Calculated properties

Compound & Space group & Case & Method & Remark & Result & expt. \\
\hline
Sr2Zn2P3 & P-1 & Pb substituting for P (4-fold site), 1 in 12 & r2SCAN & - & cell length a 4.164 Å; b 8.300 Å; c-axis lattice parameter 9.792 Å; average bond length at the dopant site (4 nearest neighbors) 2.687 Å; relative change in volume per atom 3.096 % & - \\
LiHSe & Cc & - & HSE06 & - & cell length a 5.869 Å; b 5.869 Å; c-axis lattice parameter 6.397 Å & - \\
La$_3$Ru$_2$Sn$_7$ & P2/m & Pb$_{\mathrm{Sn}}$ (site 3 of 4), sublattice concentration 1/14 & r2SCAN & - & cell length a 4.745 Å; b 4.719 Å; c-axis lattice parameter 14.19 Å; average bond length at the dopant site (2 nearest neighbors) 2.685 Å; relative change in volume per atom 0.626 % & - \\
ScV$_2$Ga$_4$ & I4/mmm & - & r2SCAN & - & cell length a 6.448 Å; c-axis lattice parameter 5.150 Å & a = 6.432, c = 5.216 Å (experimental value quoted from Grin et al.) \\
Ti$_2$Cl$_3$I$_3$ & Amm2 & - & r²SCAN+D3(BJ) & doubtful: the cell's symmetry or starting geometry may have kept it from a lower structure & cell length a 5.999 Å; b 11.77 Å; c-axis lattice parameter 6.981 Å & - \\
V$_4$AgGaC$_2$ & P$\bar{6}$m2 & P$_{\mathrm{C}}$, sublattice concentration 1/8 & r2SCAN & - & cell length a 2.965 Å; c-axis lattice parameter 13.17 Å; average bond length at the dopant site (6 nearest neighbors) 2.191 Å; relative change in volume per atom 3.332 % & - \\
TiHf$_2$NbO$_8$ & Pmm2 & Ta$_{\mathrm{Hf}}$ (site 2 of 2), sublattice concentration 1/4 & PBEsol & - & cell length a 3.898 Å; b 3.986 Å; c-axis lattice parameter 9.742 Å; average bond length at the dopant site (6 nearest neighbors) 1.993 Å; relative change in volume per atom -1.448 % & - \\
CuInSiTe$_4$ & I$\bar{4}$ & Pb$_{\mathrm{In}}$, sublattice concentration 1/5 & r2SCAN & - & cell length a 6.301 Å; c-axis lattice parameter 11.34 Å; average bond length at the dopant site (4 nearest neighbors) 3.023 Å; relative change in volume per atom 1.598 % & - \\
chalcopyrite CuAlSe$_2$ & - & Zn$_{\mathrm{Cu}}$, sublattice concentration 1/10 & r2SCAN & - & cell length a 5.626 Å; c-axis lattice parameter 11.11 Å; average bond length at the dopant site (4 nearest neighbors) 2.492 Å; relative change in volume per atom 1.675 % & - \\
Sc3S4 & P-1 & O substituting for S (5-fold site), 1 in 16 & r2SCAN & - & cell length a 3.639 Å; b 6.302 Å; c-axis lattice parameter 6.346 Å; average bond length at the dopant site (5 nearest neighbors) 2.368 Å; relative change in volume per atom -3.026 % & - \\
BiTaO4 & P-1 & As substituting for Ta (site 2 of 2), 12.5% As & HSE06 & - & cell length a 5.579 Å; b 7.661 Å; c-axis lattice parameter 7.720 Å; average bond length at the dopant site (6 nearest neighbors) 1.848 Å; relative change in volume per atom -2.200 % & - \\
wurtzite ZnO & P63mc & Ca substituting for Zn, 1 in 18 & r2SCAN & - & cell length a 3.268 Å; c-axis lattice parameter 5.252 Å; average bond length at the dopant site (4 nearest neighbors) 2.199 Å; relative change in volume per atom 2.169 % & - \\